Calculated properties

HSE06 predicts that LiGe₂N₃ in Cmc2₁, orthorhombic has a calculated band gap of 4.38 eV. In experiments on it, the band gap is 4.16 eV.

r²SCAN gives Mg₃Se₂S in Cc, monoclinic a calculated band gap of 3.50 eV.

HSE06 predicts that CaDyScSe₄ in P2/m, monoclinic (remark: 4f levels left out) has a calculated band gap of 1.87 eV.

an optimally tuned hybrid with spin-orbit coupling gives Zn₃Mo₂O₉ in P2₁/m, monoclinic a calculated band gap of 5.39 eV.

evGW0 gives CaO3 in Aea2 a calculated band gap of 6.59 eV.

HSE06+D3 gives ZnBeTe2 in P-4m2 a calculated band gap of 2.36 eV.

HSE06 predicts that Ba2YGaTe5 in Cmc21 has a calculated band gap of 1.15 eV. In the lab, it shows a band gap of 1.08 eV (powder, diffuse reflectance).

DD-r2SCANH with spin-orbit coupling gives CdP₄ in P2₁/c, monoclinic a calculated band gap of 1.00 eV. Measurements on CdP4 (P21/c) find an optical gap of 1.0 eV (monoclinic, polycrystal, 300 K, optical absorption edge).

r²SCAN gives Hf₂V₂C₃ in C2/m, monoclinic a calculated band gap of 0.00 eV.

r²SCAN gives Mn₅PdS₈ in F4̄3m, cubic a calculated band gap of 0.00 eV.

LDA gives LaSbTe in P4/nmm, tetragonal a calculated band gap of 0.00 eV.

r2SCANh predicts that RbLuZnSe₃ in Cmcm, orthorhombic has a calculated band gap of 3.23 eV.

r2SCAN+U predicts that LiFeSi₂O₆ pyroxene in C2/c, monoclinic has a calculated band gap of 2.91 eV.

HSE06+D3 predicts that HgC4F6 in P-1 has a calculated band gap of 4.97 eV.

HSE06 predicts that CrAsS3 in P-1 has a calculated band gap of 1.28 eV.

HSE06 predicts that double perovskite Sr₂ScTaO₆ in P2₁/c, monoclinic has a calculated band gap of 5.12 eV.

HSE06 gives Ca₄PtO₆ in R3̄c, rhombohedral a calculated band gap of 4.20 eV.

r2SCAN+rVV10 predicts that Nb₃Te₄ in P6₃/m, hexagonal has a calculated band gap of 0.00 eV. Experiment gives it a band gap of 0 eV (Nb3Te4 type, a metal, no gap).

HSE06 predicts that In2Ti6Si2O(PO4)12 in R-3 has a calculated band gap of 4.49 eV.

HSE06 predicts that Sr₅V₃O₁₂F in P6₃/m, hexagonal has a calculated band gap of 5.66 eV.

G0W0 with spin-orbit coupling gives Zn4TeSe2S in I-42m a calculated band gap of 2.52 eV.

HSE06 gives YSc₃O₆ in Ia3̄, cubic a calculated band gap of 5.43 eV.

DD-r2SCANH with spin-orbit coupling predicts that Pb2Ti3O8 in Cm has a calculated band gap of 3.30 eV.

DD-r2SCANH with spin-orbit coupling gives CsTlCaO₃ in Cmcm, orthorhombic a calculated band gap of 3.58 eV.

HSE06 predicts that Zn3Se2S in Cc has a calculated band gap of 2.68 eV.

an optimally tuned hybrid with spin-orbit coupling predicts that Lu2Si2O7 in C2/m has a calculated band gap of 8.04 eV. When Lu2Si2O7 (C2/m) is measured, the optical gap is 7.15 eV (10 K, exciton peak in synchrotron VUV luminescence excitation).

HSE06 gives Zn₂WO₄ in Imm2, orthorhombic a calculated band gap of 1.72 eV.

r²SCAN gives La₂GaSi in P2₁/m, monoclinic a calculated band gap of 0.00 eV.

r2SCANh predicts that Ba₃ZnNb₂O₉ in P3̄m1, trigonal has a calculated band gap of 4.22 eV.

r²SCAN predicts that Th4B2C5 in C2/m has a calculated band gap of 0.00 eV.

r²SCAN gives TaNi₄Al₃ in Im3̄m, cubic a calculated band gap of 0.00 eV.

HSE06 predicts that Li₂PtH₆ in Fm3̄m, cubic has a calculated band gap of 3.90 eV.